DFT results

YTiSi (P4/nmm), V substituting for Ti, 25% V
functional: GGA-PBEsol
a-axis length: 3.959 Å
unit-cell parameter c: 7.491 Å
mean distance between the dopant and its 8 nearest neighbours: 2.710 Å
relative variation of the volume per atom: -1.900 %

CdSbS2Cl (Pnma)
functional: HSE06
calculated VBM–CBM gap: 2.43 eV

Hf2Zr2SiGe3O16 (P-4m2)
functional: GGA-PBEsol
ΔEf: -2.84 eV per atom

eta-AuSn4 (Ccce)
functional: GGA-PBE
cell volume per atom: 26.1 Å³/atom
experiment: AuSn4 (Aea2): volume = 24.84 Å³/atom (diffraction)

zinc-blende CuCl(110) slab (F-43m), 13.4 Å film
functional: PBE+D3(BJ)
remark: doubtful: the cells may differ in a second way, such as a distortion that only some of them made, so their differences needn't come from the stated change
ionisation energy: 5.04 eV

ScTaO4 (Cmmm), (100) surface, 13.3 Å film
functional: GGA-PBEsol
mean nearest-neighbour distance: 1.916 Å
extent of the slab's atomic coordinates along the surface normal: 13.04 Å
minimum atomic pair distance r_min: 1.801 Å

GeSi7 (R3), C_Ge defect, 1 in 4
functional: GFN1-xTB (tight binding)
average DOS within approximately ±0.4 eV of the Fermi level: 0.228 states/eV per atom

Mg4SiGe(11-20) slab (R-3m), 6.7 Å film
functional: GGA-PBE
remark: doubtful: it includes the strain energy of another functional's geometry
specific surface energy: 0.84 J/m²

AlCl3, Se_Cl defect in a sheet, under +1% of biaxial strain in its plane, 16.7% Se
functional: HSE06@PBE
remark: doubtful
ionisation energy: 7.58 eV

bulk Janus 3R-MoSSe, isolated sheet, 4 layers
functional: PBE+D3(BJ)
remark: doubtful
EA: 5.69 eV

rhombohedral CrCl3, isolated sheet, 1 layer
functional: rVV10
ionisation energy: 6.85 eV

ScBC (P63/mmc), C_i^0 defect, 24-atom cell
functional: r²SCAN
average DOS within approximately ±0.4 eV of the Fermi level: 0.191 states/eV per atom